Computed values

GFN1-xTB (tight binding) gives cubic AlP (remark: without LO-TO splitting) a maximum zone-center phonon frequency (no LO-TO splitting) of 369 cm⁻¹. In the lab, it shows a zone-centre TO phonon of 54.5 meV (zincblende).

PBEsol gives In₂GaP₃ [I4̄m2, no. 119] (remark: without LO-TO splitting) a maximum zone-center phonon frequency (no LO-TO splitting) of 341 cm⁻¹.

PBEsol gives CoB [Pm3̄m, no. 221] (remark: without LO-TO splitting) a maximum zone-center phonon frequency (no LO-TO splitting) of 366 cm⁻¹.

r²SCAN predicts that HfTi₂C₂N [I4mm, no. 107] (remark: without LO-TO splitting) has a maximum zone-center phonon frequency (no LO-TO splitting) of 692 cm⁻¹.

PET-OMAD-S (machine-learned potential) gives AlIn₂As₃ [I4̄m2, no. 119] (remark: without LO-TO splitting) a maximum zone-center phonon frequency (no LO-TO splitting) of 338 cm⁻¹.

LDA predicts that rock-salt BaO [Fm-3m] (remark: without LO-TO splitting) has a maximum zone-center phonon frequency (no LO-TO splitting) of 107 cm⁻¹. When it is measured, the highest zone-centre phonon is 146 cm⁻¹ (infrared TO mode).

Stillinger-Weber (force field) gives ZnHgS₂ [P3m1, no. 156] (remark: without LO-TO splitting) a maximum zone-center phonon frequency (no LO-TO splitting) of 450 cm⁻¹.

PET-OMAD-S (machine-learned potential) predicts that AlAg [P3̄m1, no. 164] (remark: without LO-TO splitting) has a maximum zone-center phonon frequency (no LO-TO splitting) of 321 cm⁻¹.

r²SCAN predicts that AlCuAg [F4̄3m, no. 216] (remark: without LO-TO splitting) has a maximum zone-center phonon frequency (no LO-TO splitting) of 238 cm⁻¹.

PBEsol gives ZnCd₂S₃ [P3m1, no. 156] (remark: without LO-TO splitting) a maximum zone-center phonon frequency (no LO-TO splitting) of 326 cm⁻¹.

PBEsol gives B2 GaRu [Pm3̄m, no. 221] (-1% (110) biaxial strain) (remark: without LO-TO splitting) a maximum zone-center phonon frequency (no LO-TO splitting) of 241 cm⁻¹.

PBEsol gives WC-type NbN [P-6m2] (+2% biaxial strain in the (11-20) plane) (remark: without LO-TO splitting) a maximum zone-center phonon frequency (no LO-TO splitting) of 507 cm⁻¹.

PET-OMAD-S (machine-learned potential) gives SrSn [Cmcm] (remark: without LO-TO splitting) a maximum zone-center phonon frequency (no LO-TO splitting) of 151 cm⁻¹.

PBEsol gives Sr2PbO3 [Immm] (remark: without LO-TO splitting) a maximum zone-center phonon frequency (no LO-TO splitting) of 488 cm⁻¹.

PBEsol gives TaGe [P6₃/mmc, no. 194] (remark: without LO-TO splitting) a maximum zone-center phonon frequency (no LO-TO splitting) of 302 cm⁻¹.

PBEsol predicts that γ-TiAl [P4/mmm] (at 4 GPa) (remark: without LO-TO splitting) has a maximum zone-center phonon frequency (no LO-TO splitting) of 328 cm⁻¹.

MACE-MPA-0 (machine-learned potential) gives TiZrN₂ [P6̄m2, no. 187] (lattice parameters set to ZrMoN₂ values) (remark: doubtful: it relaxed to a cell whose proportions differ from the given one's by over 8%; without LO-TO splitting) a maximum zone-center phonon frequency (no LO-TO splitting) of 578 cm⁻¹.

PBEsol predicts that B2 NiAl [Pm-3m] (at 2.5 GPa) (remark: without LO-TO splitting) has a maximum zone-center phonon frequency (no LO-TO splitting) of 312 cm⁻¹.

SevenNet-l3i5 (machine-learned potential) predicts that Nb₂TaCN₂ [P6̄m2, no. 187] (remark: without LO-TO splitting) has a maximum zone-center phonon frequency (no LO-TO splitting) of 659 cm⁻¹.

PBE gives B1 CaS (at a pressure of 1 GPa) (remark: without LO-TO splitting) a maximum zone-center phonon frequency (no LO-TO splitting) of 224 cm⁻¹. When CaS (Fm-3m) at ambient pressure is measured, the highest zone-centre phonon is 229 cm⁻¹ (single crystal, infrared reflection).

PET-OMAD-S (machine-learned potential) predicts that Ga3AlAs4 [R3m] (remark: without LO-TO splitting) has a maximum zone-center phonon frequency (no LO-TO splitting) of 359 cm⁻¹.

PBEsol predicts that tetragonal MgF₂ (-2% [001] uniaxial strain) (remark: without LO-TO splitting) has a maximum zone-center phonon frequency (no LO-TO splitting) of 506 cm⁻¹. Experimentally, unstrained MgF2 (rutile, P42/mnm) has a highest zone-centre phonon of 511.2 cm⁻¹ (single crystal, 300 K, Raman spectroscopy).

PBEsol gives LiAsCl6 [R-3] (remark: without LO-TO splitting) a maximum zone-center phonon frequency (no LO-TO splitting) of 318 cm⁻¹.

PET-OMat-S (machine-learned potential) predicts that rock-salt LaSe (+1% (001) biaxial strain) (remark: without LO-TO splitting) has a maximum zone-center phonon frequency (no LO-TO splitting) of 178 cm⁻¹.

PBEsol predicts that K2NaRhF6 [Fm-3m] (remark: without LO-TO splitting) has a maximum zone-center phonon frequency (no LO-TO splitting) of 565 cm⁻¹.

LDA gives fluorite-type SrCl2 [Fm-3m] (+1% biaxial strain in the (001) plane) (remark: without LO-TO splitting) a maximum zone-center phonon frequency (no LO-TO splitting) of 196 cm⁻¹.

PET-MAD-S 1.6 (machine-learned potential) gives SnPb₂Se₂Te [I4/mmm, no. 139] (remark: without LO-TO splitting) a maximum zone-center phonon frequency (no LO-TO splitting) of 109 cm⁻¹.

r²SCAN predicts that Pt2Si [I4/mmm] (+3.38% shear strain between [100] and [001]) (remark: without LO-TO splitting) has a maximum zone-center phonon frequency (no LO-TO splitting) of 351 cm⁻¹.

PET-OMAD-S (machine-learned potential) gives A15 SnV₃ (remark: without LO-TO splitting) a maximum zone-center phonon frequency (no LO-TO splitting) of 259 cm⁻¹.

PET-OMat-S (machine-learned potential) predicts that SnCu₂In [P6̄m2, no. 187] (remark: without LO-TO splitting) has a maximum zone-center phonon frequency (no LO-TO splitting) of 222 cm⁻¹.

PET-OMAD-S (machine-learned potential) predicts that CdMgSe₂ [P3m1, no. 156] (remark: without LO-TO splitting) has a maximum zone-center phonon frequency (no LO-TO splitting) of 267 cm⁻¹.

PBEsol predicts that AlRuWTi [F4̄3m, no. 216] (remark: without LO-TO splitting) has a maximum zone-center phonon frequency (no LO-TO splitting) of 330 cm⁻¹.